formula & space group & theory & remark & result & experiment \\
\hline
MgCoCl4 & P2/m & HSE06 hybrid DFT & - & calculated least direct gap 4.39 eV & - \\
Pu2NI3 & C2/m & HSE06 hybrid DFT & - & calculated least direct gap 1.40 eV & - \\
KLa2GaO5 & I4/mcm & HSE06 hybrid DFT & - & calculated least direct gap 5.19 eV; calculated band gap with spin-orbit coupling 5.19 eV & - \\
Rb2Li2HfS4 & C2/m & r2SCAN meta-GGA & - & calculated least direct gap 1.88 eV; calculated band gap with spin-orbit coupling 1.87 eV & - \\
YbRe3O12 & P63/m & HSE06 hybrid DFT & - & calculated least direct gap 4.52 eV & - \\
Ni3Nb(PO4)4 & Pm & HSE06 hybrid DFT & - & calculated least direct gap 0.15 eV & - \\
C18H14O & P-1 & r²SCAN+rVV10 & - & calculated least direct gap 2.02 eV & - \\
Sr3W5N12 & Ia-3d & HSE06 hybrid DFT & - & calculated least direct gap 1.69 eV; calculated band gap with spin-orbit coupling 1.66 eV; calculated least direct gap with spin-orbit coupling 1.66 eV & - \\
BiS2 & C2/m & GW (G0W0 from r²SCAN) & - & calculated least direct gap 2.18 eV; quasiparticle weight at valence top 0.74; quasiparticle weight at conduction bottom 0.79; calculated band gap with spin-orbit coupling 1.64 eV; calculated least direct gap with spin-orbit coupling 1.90 eV & BiS2 (monoclinic high-pressure phase, C2/m): band gap 1.1 eV (powder, UV-Vis-NIR spectroscopy) \\
CsCu5Se3 & Pmma & HSE06 hybrid DFT & - & calculated least direct gap 0.99 eV; calculated band gap with spin-orbit coupling 0.95 eV & band gap 1.4 eV (optical absorption) \\
RbMnIBr2 & P21/m & HSE06 hybrid DFT & - & calculated least direct gap 4.60 eV; calculated band gap with spin-orbit coupling 4.44 eV & - \\
K3Ce2TiS6 & C2/m & HSE06 hybrid DFT & - & calculated least direct gap 2.25 eV & - \\
USb2S6 & C2/m & HSE06 hybrid DFT & - & calculated least direct gap 1.38 eV; calculated band gap with spin-orbit coupling 0.83 eV; calculated least direct gap with spin-orbit coupling 1.13 eV & - \\
C36H34N2NiO6 & P-1 & r²SCAN+rVV10 & - & calculated least direct gap 2.10 eV & - \\
KBaRhO3 & C2/m & HSE06 hybrid DFT & - & calculated least direct gap 1.97 eV & - \\
Sr3ZnPtO6 & R-3c & HSE06 hybrid DFT & - & calculated least direct gap 4.49 eV; calculated band gap with spin-orbit coupling 4.28 eV; calculated least direct gap with spin-orbit coupling 4.34 eV & - \\
CsNa2Cu3P2 & R-3m & r2SCAN meta-GGA & - & calculated least direct gap 0.53 eV & - \\
CdGeN2 & Pna21 & HSE06 hybrid DFT & - & calculated least direct gap 2.26 eV; calculated band gap with spin-orbit coupling 2.26 eV & - \\
Ti2VO5(OH) & P21/c & HSE06 hybrid DFT & - & calculated least direct gap 2.46 eV & - \\
NaCaHoBr6 & P-31c & r²SCAN+rVV10 & 4f levels left out & calculated least direct gap 4.74 eV & - \\
Sr2InO3F & P4/nmm & HSE06 hybrid DFT & - & calculated least direct gap 4.52 eV; calculated band gap with spin-orbit coupling 3.57 eV & - \\
La6PuO12 & R-3 & r²SCAN+U & - & calculated least direct gap 1.48 eV; calculated band gap with spin-orbit coupling 1.40 eV & - \\
Rb2Bi2O5 & P1 & HSE06 hybrid DFT & - & calculated least direct gap 3.54 eV; calculated band gap with spin-orbit coupling 3.22 eV; calculated least direct gap with spin-orbit coupling 3.46 eV & - \\
EuAg2SnS4 & I222 & r2SCAN meta-GGA & - & calculated least direct gap 0.30 eV; calculated band gap with spin-orbit coupling 0.08 eV & - \\
Rb2KPb2F7 & C2/m & HSE06 hybrid DFT & - & calculated least direct gap 5.69 eV; calculated band gap with spin-orbit coupling 4.66 eV; calculated least direct gap with spin-orbit coupling 4.78 eV & - \\
Sr2RhO5 & Pnma & HSE06 hybrid DFT & - & calculated least direct gap 1.59 eV & - \\
InVMo2O8 & P-3m1 & HSE06 hybrid DFT & - & calculated least direct gap 2.75 eV & - \\
BaCoO3 & Cmcm & HSE06 hybrid DFT & - & calculated least direct gap 2.46 eV & - \\
CuMnF6 & R-3 & r²SCAN+U & - & calculated least direct gap 0.77 eV & - \\
La2WO6 & C2/c & HSE06 hybrid DFT & - & calculated least direct gap 4.48 eV; calculated band gap with spin-orbit coupling 4.38 eV; calculated least direct gap with spin-orbit coupling 4.45 eV & - \\
C12H12Na2O14Rb2 & P-1 & HSE06 hybrid DFT & - & calculated least direct gap 6.52 eV; calculated band gap with spin-orbit coupling 6.48 eV & - \\
MgCdGe2As4 & I-4 & HSE06 hybrid DFT & - & calculated least direct gap 1.12 eV; calculated band gap with spin-orbit coupling 1.07 eV & - \\